First-principles data

Q: What does r²SCAN give for TaCs3S2Se2 (#42)?
A: The average volume per atom is 39.5 Å^3/atom.

Task: estimate the SevenNet-0+D3(BJ) (machine-learned potential) result for ZrBaN2 (#122).
Answer: average volume per atom 19.8 Å^3/atom

Q: What does PET-OMat-S+D3(BJ) (machine-learned potential) give for CaO2 (#33)?
A: The average volume per atom is 12.5 Å^3/atom.

Task: estimate the r²SCAN result for BiRhS (#198) (remark: doubtful: two programs disagree under PBEsol).
Answer: average volume per atom 19.7 Å^3/atom

Task: estimate the r²SCAN result for La3GaIn2 (P4/mmm).
Answer: average volume per atom 29.6 Å^3/atom

Task: estimate the SG4 result for PbTi2 (#63).
Answer: average volume per atom 18.6 Å^3/atom

Experiment gives AlN (P63mc) a volume of 10.43 Å³/atom (diffraction).
Q: What does GGA-PBEsol give for AlN (#160)?
A: The average volume per atom is 10.5 Å^3/atom.

When unstrained SiO2 (P3121) is measured, the volume is 12.62 Å³/atom (diffraction).
Task: estimate the r²SCAN result for SiO2 (#72) (-3.6% biaxial strain in the (010) plane).
Answer: average volume per atom 12.2 Å^3/atom

Task: estimate the r2SCAN+D3(BJ)-ATM result for Ti2Rh (I4/mmm) (+1% biaxial strain in the (100) plane).
Answer: average volume per atom 15.3 Å^3/atom

When unstrained BaAl2O4 (P6322) is measured, the volume is 14.82 Å³/atom (diffraction).
Q: What does r²SCAN give for BaAl2O4 (P6322) (+0.75% uniaxial strain along [1-100])?
A: The average volume per atom is 14.9 Å^3/atom.

Q: What does HSE give for CdZr2 (#139)?
A: The average volume per atom is 22.5 Å^3/atom.

Task: estimate the r²SCAN result for Zn2HgBeS4 (#121).
Answer: average volume per atom 19.4 Å^3/atom